Within PET-MAD, by classical dynamics at 300 K, orthorhombic MgNiAs in Pnma, no. 62 (temperature: 1200) is found to have a linear thermal expansion at 300 K in dynamics under a universal potential of 21.7 10⁻⁶/K.
trigonal TlGaSe in P-3m1, no. 164 was studied in r2SCAN, where its share of sunlight that a flat surface absorbs equals 53 % and its transmittance of daylight through a film 200 nm thick equals 0.0 %.
Within r2SCAN, cubic BaAg7O8 in Pm-3, no. 200 is found to have a density of 7.65 g/cm³, an energy above competing phases of 61 meV/atom, a cohesive energy of 3.30 eV/atom and a states at Fermi level of 0.38 per eV per atom.
Within PBEsol, K2AuSb in Cmcm (temperature: 600, doping: 19) is found to have a calculated band gap of the bands used, negative for an overlap of 0.90 eV.
Within r2SCAN+rVV10, Tl2SrO2 in R-3m is found to have an energy of formation of -1.66 eV/atom.
Within r2SCAN, TlNbO3 in P4mm is found to have a volume of 16.1 Å³/atom.
Within r2SCAN, orthorhombic Sc2Sn7 in Immm, no. 71 is found to have an energy of formation of -0.26 eV/atom.
tetragonal KHg2In2 in I4/mmm, no. 139 was studied in PBEsol with the coupling to phonons, where its Sommerfeld coefficient γ equals 9.40 mJ/(mol K²).
hexagonal NaNbN2 in P6_3/mmc, no. 194 was studied in r2SCAN+rVV10, where its hole mass in the heaviest direction equals 1.06 mₑ, its holes' distance to the next band at their edge equals 0.00 eV, its electrons' least distance to the next band, among the states near their edge equals 0.33 eV and its holes' least distance to the next band, among the states near their edge equals 0.00 eV.
Within isotropic Eliashberg theory in PBEsol, tetragonal CaRhBN in P4/nmm, no. 129 is found to have a superconducting temperature by isotropic Eliashberg theory of 0.9 K.
Within DD-RSH-CAM with spin-orbit coupling, BiSBr in Pnma is found to have a calculated excess of the least direct gap over the band gap by DD-RSH-CAM of 0.09 eV.
La2OSeF2 in R-3m was studied in r2SCAN+rVV10, where its volume equals 18.3 Å³/atom.
trigonal In3Se3Br in P3m1, no. 156 was studied in r2SCAN+rVV10, where its mean electron mass equals 0.17 m_e.
Within HSE06, orthorhombic ZnBe2S3 in Imm2, no. 44 is found to have a calculated least direct gap of 4.13 eV.
rhombohedral Li2YIO6 in R-3, no. 148 was studied in r2SCAN, where its electronic permittivity equals 3.40, its lowest optical vibration at Γ equals 162 cm⁻¹, its highest vibration at Γ, with the longitudinal shift equals 815 cm⁻¹ and its mean frequency of the polar vibrations equals 205 cm⁻¹.
Within r2SCAN+rVV10, monoclinic RbInAl2Te5 in Cm, no. 8 is found to have an energy of formation of -0.66 eV/atom.
Within r2SCAN, trigonal Fr2YAcS4 in P-3m1, no. 164 is found to have an energy of formation of -2.08 eV/atom.
cubic potassium silicide in P-43n, no. 218 was studied in r2SCAN, where its energy of formation equals -0.14 eV/atom.
Within r2SCAN+rVV10, tetragonal SrLaON in I4_1md, no. 109 is found to have a net moment of 0.00 μB/atom.
rhombohedral Y2Rh4PbBi in R-3m, no. 166 was studied in r2SCAN (remark: the magnetic order is undecided), where its net moment equals 0.00 μB/atom.
hexagonal ScCuBe4 in P-6m2, no. 187 was studied in phonons alone in r2SCAN, at 300 K, where its mean free path of electrons at 300 K in r2SCAN equals 9.3 nm.
Within r2SCAN, HfPt2 in I4/mmm is found to have a net moment of 0.00 μB/atom.
Within r2SCAN, tetragonal sodium germanide in P4/mmm, no. 123 is found to have a net moment of 0.00 μB/atom.
Within r2SCAN, monoclinic potassium disilicate in C2/c, no. 15 (ISPIN = 1) is found to have a volume of 14.7 Å³/atom. Measurements on K2Si2O5 (Cc) find a volume of 15.15 Å³/atom (150 K, diffraction).